DFT results

CuPS(010) surface in No. 62, 3.5 Å thick by r2SCAN → E_vac − E_VBM 5.33 eV
V₉Zn₂Si₁₆ in No. 5, pair in the middle configuration by LDA → density of states within about 0.4 eV of the Fermi energy 0.439 states/eV per atom
Fe₅GaGe₂ in No. 139, neutral vacancy on the iron sublattice (next to 8 Fe), simulation box of 32 atoms by PBEsol+DMFT → largest persistent d-electron local moment in the paramagnet 2.304 μB, maximum short-time (τ = 0) d-shell moment 2.583 μB
Au₅Ag₆Cu(001) surface in No. 71, 6.0 Å thick by rev-vdW-DF2 (remark: doubtful: it includes the strain energy of another functional's geometry) → E_surf 1.18 J m-2
Mn₂Fe(001) surface in No. 15, 3.9 Å thick by r2SCAN → density of states within about 0.2 eV of the Fermi energy 1.060 states/eV per atom
MgZn₆O₇ in No. 44, neutral vacancy on the zinc sublattice (site 2 of 3), 28-site supercell, all Δμ = 0 relative to the elemental phases by PBEsol → formation energy E_f 5.61 eV
Ta₂VNi₆Zn₃ in No. 65 by r2SCAN → atomic volume 12.4 A^3/atom
chalcopyrite AgAlS₂, mercury atom occupying a silver lattice site, substitution level 1/8 by HSE06 → computed widest gap in the density of states around EF 2.072 eV, computed energy of the lowest unoccupied state relative to the highest occupied state 0.000 eV; vs measured: undoped AgAlS2 (I-42d): band gap = 3.13 eV (single crystal, room-temperature gap)
Tl2SeBr6 in I4/m, neutral Tl vacancy, 36-atom cell by vdW-DF2 → computed widest gap in the density of states around EF 1.649 eV, computed energy of the lowest unoccupied state relative to the highest occupied state 0.000 eV
ordered ZnS₀.₆₂₅Se₀.₃₇₅ in No. 25, lithium atom occupying a zinc lattice site (site 4 of 5), substitution level 1/16 by HSE06 (remark: doubtful: it includes the strain energy of another functional's geometry) → substitution energy 1.00 eV
Rh₃Pt(100) surface in No. 139, 9.5 Å thick by BEEF-vdW → density of states within about 0.2 eV of the Fermi energy 1.827 states/eV per atom
LaYAg₂ in No. 225, lithium atom occupying a silver lattice site, substitution level 1/16 by r²SCAN+D3(BJ)-ATM → substitution energy 0.64 eV
Gd₂Ge₂O₇ in No. 12, sulfur atom occupying an oxygen lattice site (site 3 of 3), substitution level 1/21 by PBEsol → computed widest gap in the density of states around EF 2.889 eV, computed energy of the lowest unoccupied state relative to the highest occupied state 2.889 eV
TiSnSb(010) surface in No. 70, 12.1 Å thick by HSE06 → work function 4.03 eV
SrPdP in P213, (001) surface, 12.7 Å film by PBEsol → E_surf 1.06 J m-2
TaReSi in No. 157 by HSE03 → density of states within about 0.4 eV of the Fermi energy 0.483 states/eV per atom
ordered GaAs₀.₂₅Sb₀.₇₅ in No. 115, neutral antisite antimony on the gallium sublattice (next to 2 As and 2 Sb), simulation box of 32 atoms by HSE06 → computed energy of the lowest unoccupied state relative to the highest occupied state 0.000 eV
LaY₅Al₄ in No. 123 by r2SCAN → formation energy -0.37 eV/atom
KCr₃S₅ in No. 12 by r2SCAN (remark: not the ground state) → computed widest gap in the density of states around EF 0.984 eV, computed energy of the lowest unoccupied state relative to the highest occupied state 0.984 eV
L21 Co₂FeAl, indium atom occupying a cobalt lattice site, substitution level 1/16 by PBEsol (remark: doubtful) → density of states within about 0.4 eV of the Fermi energy 0.605 states/eV per atom
Rh₅Pt₄(001) surface in No. 139, 3.8 Å thick by PBEsol → E_surf 2.56 J m-2
Sr₄PbSe₅(100) surface in No. 87, 9.8 Å thick by r2SCAN → CBM depth below vacuum 2.04 eV
Ti₂GeO₆(001) surface in No. 136, 17.6 Å thick by HISS → computed E_gap 3.81 eV
CoNiCu₆Al₄ in No. 12 by PBEsol → average bond length from Ni to its 12 closest atoms 2.573 Å, average bond length from Co to its 12 closest atoms 2.575 Å